compound & space group & system & method & remark & result & measured \\
\hline
tetragonal La$_2$Mn$_2$O$_2$S$_3$ & I-4m2 & start: HSE06 & G0W0@HSE06 & - & band gap by G0W0 from HSE06 4.19 eV; least direct gap within one spin by G0W0 from HSE06 4.23 eV; splitting of the conduction edge between the spins by G0W0 from HSE06 0.00 eV; splitting of the valence edge between the spins by G0W0 from HSE06 0.00 eV & - \\
tetragonal Fe$_5$Ru$_4$Ge$_3$ & I4/mmm & - & r²SCAN & - & net magnetic moment 1.2 μB per atom & - \\
tetragonal Rb$_2$HgF$_6$ & I4/mmm & - & r²SCAN & - & largest atomic moment 0.57 μB; magnetisation 0.00 T; lead of parallel spins over the best other order -26.2 meV per magnetic atom & - \\
orthorhombic barium pentafluoroaluminate (BaAlF$_5$) & P2$_1$2$_1$2$_1$ & - & r²SCAN & - & net magnetic moment 0.0 μB per atom & - \\
orthorhombic LaNi$_4$PdAs$_3$ & Cmcm & - & r²SCAN & - & density 8.33 g/cm³; energy above competing phases 44 meV/atom; cohesive energy 4.53 eV/atom; states at Fermi level 0.68 per eV per atom & - \\
orthorhombic erbium aluminate (ErAlO$_3$) & Pnma & - & GGA-PBE & - & shear modulus 114 GPa; Young's modulus 287 GPa & - \\
ReB2-type tungsten diboride & P6$_3$/mmc & - & GGA-PBE & - & shear modulus 260.3 GPa; Young's modulus 611 GPa & - \\
BaPd5H6 & P3m1 & - & r²SCAN & - & formation energy -0.3 eV per atom & - \\
hexagonal TlTaS$_3$ & P6$_3$mc & - & HSE & - & net magnetic moment 0.0 μB per atom & - \\
trigonal BaGe$_2$S$_5$ & P31m & - & HSE & - & calculated band gap 2.5 eV & - \\
LiSnCl3 & P63 & - & r2SCAN+rVV10 & - & volume 24 Å³ per atom & - \\
double perovskite Cs$_2$BiInBr$_6$ & Fm-3m & - & r²SCAN & - & net magnetic moment 0.0 μB per atom & - \\
tetragonal Co$_3$ZnH & P4/mmm & - & GGA-PBEsol & - & density 8.83 g/cm³; states at Fermi level 0.91 per eV per atom & - \\
Sm12Sc14Pt7 & Fm-3 & - & r²SCAN & 4f moments left out; the magnetic order is undecided & largest atomic moment 1.10 μB; magnetisation 0.05 T; size of the spin polarisation at Fermi level 13 % & - \\
RbFe3O5 & P-1 & - & r²SCAN & - & calculated least direct gap 0.93 eV & - \\
tetragonal Sm$_3$Bi$_5$ & I4/mmm & - & r²SCAN & 4f moments left out & net magnetic moment 0.0 μB per atom & - \\
Rb2KAlP2 & Ibam & - & HSE & - & calculated least direct gap 1.64 eV & - \\
NiVF8 & P-1 & - & r2SCAN+U & - & density 3.33 g/cm³ & - \\
antifluorite lithium telluride & - & - & r²SCAN & - & volume 23 Å³ per atom & volume 22.93 Å³/atom (diffraction) \\
cubic CsKNaAs & F-43m & - & r²SCAN & - & volume 32 Å³ per atom & - \\
orthorhombic uranium borocarbide (UBC) & Cmcm & spin-unpolarized & r²SCAN & - & volume 12 Å³ per atom & - \\
LuOBr & P4/nmm & - & rev-vdW-DF2 & - & volume 20 Å³ per atom & volume 19.73 Å³/atom (293 K, diffraction) \\
rhombohedral CaTaN$_2$ & R-3m & - & r²SCAN & - & density 8.61 g/cm³; energy above competing phases 16 meV/atom; cohesive energy 6.34 eV/atom; states at Fermi level 0.31 per eV per atom & - \\
orthorhombic WMoC & Pmn2$_1$ & - & r²SCAN & - & volume 12 Å³ per atom & - \\
rhombohedral KSbCl$_6$ & R-3 & - & GGA-PBE & - & volume 33 Å³ per atom & - \\
trigonal Ta$_3$C$_2$ & P-3m1 & - & r²SCAN & - & density of C p states at the Fermi level 0.026 per eV per atom of any kind & - \\
monoclinic CaLuRh$_2$In$_2$ & P2$_1$/m & - & r²SCAN & - & formation energy -0.7 eV per atom & - \\
L10 CoPt & - & - & GGA-PBE & - & largest atomic moment 1.94 μB; magnetisation 0.98 T; size of the spin polarisation at Fermi level 61 %; lead of parallel spins over the best other order 42 meV per magnetic atom & ordered moment 1.7 μB (for Co, on a powder), net moment 1.2 μB/atom \\
tetragonal PtSnI$_6$ & P4$_2$/mcm & - & r2SCAN+rVV10 & - & density 6.27 g/cm³; energy above competing phases 245 meV/atom; cohesive energy 2.36 eV/atom; states at Fermi level 0.81 per eV per atom & - \\
cubic Os$_2$TiGa & Fm-3m & compare: mixture & RPBE & - & volume in RPBE 14.70 Å³ per atom; formation energy in RPBE -0.338 eV per atom & - \\
orthorhombic CsRbCo$_2$O$_6$ & Pmc2$_1$ & - & r²SCAN & - & volume 18 Å³ per atom & - \\
LaSiP3 & P21 & - & HSE & - & calculated band gap 1.1 eV & - \\